[DFT (PBEsol)] CoFeNiTi in Pmm2, no. 25: V/N = 11.7 Å^3/atom
[PET-OMat-S+D3(BJ) (machine-learned potential)] 6H-ZnS in P63mc, started as P63mc (form 1): ΔE_f = -0.87 eV per atom; vs observed: ZnS (sphalerite, F-43m): formation enthalpy = -202.9 kJ/mol, or -1.051 eV/atom (298 K)
[HSE06+D4] Cu3PS2Se2 in C2, +6.75% shear strain between [100] and [010]: computed electronic band gap = 1.23 eV
[DFT-LDA] As3N5 in Imm2, no. 44: ΔE_f = 0.44 eV per atom
[SevenNet-0+D3(BJ) (machine-learned potential)] PbAl2ZrO6 in P4/mmm: Voigt–Reuss–Hill shear modulus = 104.2 GPa, Hill-averaged Young's modulus = 268.2 GPa, elastic modulus C11 = 332.2 GPa, elastic modulus C12 = 170.0 GPa, elastic modulus C13 = 136.3 GPa, elastic modulus C33 = 337.6 GPa
[DFT (PBEsol)] GaSbTi in Fdd2, no. 43, +0.75% shear deformation between [001] and [010]: ⟨d_NN⟩ = 2.730 Å, minimum first-shell distance around Ti = 2.718 Å, longest Ti bond length in the first coordination shell = 3.476 Å
[GW (G0W0 from PBEsol)] YInF6 in P4/mmm, +1.5% biaxial strain in the (110) plane: computed direct gap E_g,dir = 8.588 eV
[PBE+D3(BJ)] BiYO3 in Pmm2 (remark: doubtful): CBM effective mass = 0.98 mₑ
[PBEsol+D3] O2Si in Ibam, no. 72, at p = 8 GPa: V/N = 9.8 Å^3/atom; vs observed: O2Si (P3221) at ambient pressure: volume = 12.55 Å³/atom (diffraction)
[AM05] HfO4Sn in Pmmn, no. 59: computed direct gap E_g,dir = 1.844 eV
[DFT-LDA] S3SeSnTi in P3m1, no. 156, ε_biax = -3% in the (0001) plane: V/N = 19.6 Å^3/atom
[HSE06@PBE] Sr2GaSbO6 in Fm-3m, +2% biaxial strain in the (110) plane, other dimensions held: computed electronic band gap = 2.27 eV; vs observed: unstrained Sr2GaSbO6 (I4/m): band gap = 3.52 eV (powder, 295 K, diffuse reflectance)
[GFN1-xTB (tight binding)] InGaN2 in P3m1: V/N = 15.0 Å^3/atom
[bond-order (force field)] ordered Zn0.25Cd0.75Te in P-43m, no. 215, uniaxial ε_[110] = -3.6%, ε_⊥ = 0 (remark: without LO-TO splitting): highest phonon wavenumber at q = 0 (without LO–TO splitting) = 231 1/cm
[mBJ] CuPt-ordered InGaP2 in R3m, +1.5% biaxial strain in the (0001) plane, other dimensions held: harmonic average of the effective mass of holes over crystal directions = 0.254 mₑ
[DFT (PBE)] AgInI2, sheet, +1.6% uniaxial strain along a shortest lattice vector: valence band maximum below the vacuum level = 5.63 eV
[DFT (PBEsol)] O9Pb3Ti2Zr in Pm, no. 6, uniaxially strained by -0.5% along [010] (remark: doubtful): CBM effective mass = 1.01 mₑ
[PET-OMAD-S (machine-learned potential)] CdMg2Se6W in Imm2, no. 44 (remark: without LO-TO splitting): highest phonon wavenumber at q = 0 (without LO–TO splitting) = 304 1/cm
[SevenNet-0+D3(BJ) (machine-learned potential)] Bi2LiO4Rb in C2, no. 5: lowest zone-centre optic mode frequency (negative when imaginary) = 33.58 1/cm
[PET-OMat-S (machine-learned potential)] B1 AsHo, ε_biax = -1.5% in the (110) plane (remark: not the ground state): total energy per atom referenced to zero strain = 5.529 meV/atom, ⟨σ_∥⟩ (tension positive) = -2.475 GPa
[B3LYP] O2PbSTi in P4/mmm, no. 123, fixed CaTiO2S cell: computed electronic band gap = 0.97 eV
[PET-OMAD-S+D3(BJ) (machine-learned potential)] ordered AlSe0.5S0.5 in P-6m2, no. 187: lowest zone-centre optic mode frequency (negative when imaginary) = -90.96 1/cm
[DFT (PBE)] FeGe2LaPt in I-4m2, no. 119, ε_biax = -3% in the (001) plane: density of states N(E) averaged over approximately E_F ± 0.2 eV = 1.112 states/eV per atom, spin polarisation near the Fermi level = -37.64 %, largest local magnetic moment (spin contribution) = 2.143 μ_B, total energy per atom referenced to zero strain = 14.54 meV/atom, ⟨σ_∥⟩ (tension positive) = -3.441 GPa
[PBE+D3(BJ)] NbTe2 in P63/mmc: V/N = 25.0 Å^3/atom; vs observed: NbTe2 (C2/m): volume = 26.20 Å³/atom (diffraction)